Calculated properties

CrMnIrSi (F-43m) was studied in HSE (remark: doubtful), where its density of states within about 0.2 eV of the Fermi level equals 0.360 states/eV per atom, its spin polarisation near the Fermi level equals 71.05 % and its largest spin moment on one atom equals 3.899 μB.
Within r²SCAN, Al2Cu2Ag (P4/mbm) is found to have a volume of 14.1 Å³ per atom.
The (101) surface of Sc4RuZn (P4/mmm) (12.4 Å film) was studied in HSE, where its calculated band gap equals 0.00 eV.
In the lab, undoped NiMoO4 (P2/c) shows a band gap of 1.7 eV (polycrystal, 295 K, optical reflectance edge). Within r2SCANh, Mn substituting for Ni in wolframite-type NiMoO4 (P2/c) (1 in 4) (remark: not the ground state) is found to have a calculated widest gap near the Fermi level of 1.677 eV, a calculated gap between filled and empty levels of 1.677 eV, a net spin moment of the cell of 11 μB and a largest spin moment on one atom of 4.221 μB.
Within PET-MAD-S 1.6 (machine-learned potential), SnNaF2Br (P21/m) is found to have a shear modulus (Hill average) of 9.61 GPa, a Young's modulus (Hill average) of 25.64 GPa, a Poisson's ratio (Hill average) of 0.334, a longitudinal speed of sound in a polycrystal of 3.043 km/s, a transverse speed of sound in a polycrystal of 1.520 km/s and an elastic Debye temperature of 184.8 K.
Within HSE, a neutral vacancy on the scandium sublattice (VSc) (next to 1 As, 2 Bi and 3 Se) in BiSc4AsSe2 (P2/m) (32 atoms per supercell) is found to have a density of states within about 0.4 eV of the Fermi level of 0.306 states/eV per atom.
Co2GaGe (Fm-3m) was studied in HSE (remark: doubtful: it includes the strain energy of another functional's geometry), where its energy of formation equals -0.08 eV per atom.
Within optB88-vdW, Sb substituting for Sn in YIn2SnSe4 (P2/m) (1 in 4) (remark: doubtful: it includes the strain energy of another functional's geometry) is found to have a substitution energy of 0.43 eV.
V5S4 (101) (I4/m) (film thickness 11.8 Å) was studied in HSE, where its work function equals 3.76 eV.
Y substituting for Zr in C15 ZrCr2 (Fd-3m) (1 in 8) was studied in GGA-PBEsol, where its substitution energy equals 1.51 eV.
A neutral gold antisite on the germanium site (AuGe) in AuLa2Ge (P21/m) (32-site supercell, all Δμ = 0 relative to the elemental phases) was studied in BEEF-vdW (remark: doubtful: it includes the strain energy of another functional's geometry), where its defect formation energy equals 0.08 eV.
Within HSE, silicon incorporated on the arsenic sublattice (SiAs) in AlIn3AsSb3 (P3m1) (1 out of 4) is found to have a density of states within about 0.4 eV of the Fermi level of 0.142 states/eV per atom.
Within r²SCAN, AuAgBa4O4F2 (C2/m) is found to have a calculated band gap of 2.73 eV.
Within HSE, VZrHf2N4 (11-20) (R3m) (film thickness 4.7 Å) (remark: doubtful: it includes the strain energy of another functional's geometry) is found to have a surface energy of 2.67 J/m².
Within r²SCAN, the (100) surface of Ti5Pd (Cmmm) (8.7 Å film) is found to have a mean distance to the nearest neighbour of 2.672 Å, a distance between the film's outermost nuclei of 6.945 Å and a shortest distance between two atoms of 2.542 Å.
Within DFT-LDA, Zn2HgCdTe4 (Pm) is found to have a volume of 29.7 Å³ per atom.
The (010) surface of Ag3SF2 (Immm) (4.9 Å film) was studied in r²SCAN (remark: doubtful), where its work function equals 5.35 eV.
Within r²SCAN, B2NP (100) (Pmn21) (film thickness 10.0 Å) is found to have a surface energy of -0.01 J/m².
Sr2MnSi2O7 (P-421m) was studied in PBEsol+DMFT, where its largest lasting moment of a d shell in the paramagnet equals 4.840 μB and its largest instantaneous moment of a d shell equals 4.856 μB.
Within r²SCAN, Mo5TiTa3 (Cm) is found to have an energy of formation of -0.12 eV per atom.
Within r²SCAN, Ni2RhSc4 (R-3m) is found to have a density of states within about 0.2 eV of the Fermi level of 0.512 states/eV per atom.
Within GGA-PBEsol, Ni4CaSb2 (100) (P42/mnm) (film thickness 11.3 Å) is found to have a density of states within about 0.2 eV of the Fermi level of 0.893 states/eV per atom.
A neutral vacancy on the arsenic sublattice (VAs) (site 7 of 7) in Al5Ga3PAs7 (Pm) (32 atoms per supercell) was studied in SCAN+rVV10, where its calculated widest gap near the Fermi level equals 0.315 eV and its calculated gap between filled and empty levels equals 0.000 eV.
Within HSE, CoYSb2 (100) (P4/nmm) (film thickness 8.5 Å) is found to have a calculated band gap of 0.00 eV.